DFT results

Crystal  Space group  Functional  Cell volume per atom [Å³ per atom]  lab value
GdScO3  Pnma  r2SCAN0  12.4  volume 12.47 Å³/atom (diffraction)
Heusler SnHfRu₂  -  PBE  16.7  -